- (1 1 0) ZnCuTi4 surface (space group P4/mmm), d_slab = 10.3 Å: HSE06 computed VBM–CBM gap 0.0 eV
- GaYI4 (space group C2/m), 2D form, 1 ML: LDA hole eff. mass (directional harmonic avg.) 0.530 m_0
- TiHf2S6, neutral vacant titanium site in a sheet, 36-atom supercell: PBEsol (remark: doubtful) workfunction 6.5 eV
- chalcopyrite AlCuTe2, germanium on the aluminum site, substituted fraction x = 1/8: HSE06 computed max. energy gap near EF 0.894 eV, computed occupied-unoccupied gap 0.000 eV [measured: undoped AlCuTe2 (I-42d): band gap = 2.06 eV]